DFT results

HSE06+D3(BJ) run on S (P42/mnm) finished: atomic volume = 21.6 Å³ per atom; vs observed: S (Fddd): volume 25.52 Å³/atom (diffraction)
HSE06 run on NbPd2 (#71), at p = 3 GPa finished: atomic volume = 15.2 Å³ per atom
SCAN+rVV10 run on LuAgTeSe (#10) finished: atomic volume = 25.2 Å³ per atom
PET-OMat-S (machine-learned potential) run on Pd2Co13 (#2) finished: atomic volume = 11.5 Å³ per atom
PBEsol run on MnGaGe (P4/nmm), spins alternating (110) planes finished: atomic volume = 14.6 Å³ per atom
MACE-MPA-0 (machine-learned potential) run on BaCu2Se2 (#62) finished: atomic volume = 22.4 Å³ per atom; vs observed: volume 21.78 Å³/atom (diffraction)
r²SCAN run on Y3Ga3Zn2N2 (R-3m) finished: atomic volume = 19.2 Å³ per atom
HSE06 run on ScNi2Pt2Au (#44), biaxially strained by +2.4% in the (001) plane finished: atomic volume = 15.3 Å³ per atom
PBEsol run on TiNb2Si2 (#127), biaxially strained by -2.25% in the (001) plane finished: atomic volume = 14.8 Å³ per atom
GFN1-xTB (tight binding) run on Ga2Al3BAs6 (#8), biaxially strained by -1.2% in the (010) plane finished: atomic volume = 20.6 Å³ per atom
PBEsol run on Li2TiF6 (#136), at p = 6 GPa finished: atomic volume = 9.7 Å³ per atom; vs observed: Li2TiF6 (P42/mnm) at ambient pressure: volume 10.64 Å³/atom (diffraction)
SevenNet-0 (machine-learned potential) run on rock-salt KCl (#225) finished: atomic volume = 32.3 Å³ per atom; vs observed: volume 30.94 Å³/atom (diffraction)
rev-vdW-DF2 run on Mo2W2S7Te (#156) finished: atomic volume = 18.8 Å³ per atom
r²SCAN run on PtAg3Cu4 (#25), biaxially strained by -0.75% in the (010) plane finished: atomic volume = 14.1 Å³ per atom
PET-OMat-S (machine-learned potential) run on ZnMg4Se2Te3 (C2/m) finished: atomic volume = 24.7 Å³ per atom
PBEsol run on TiNiAl6 (C2/m) finished: atomic volume = 14.8 Å³ per atom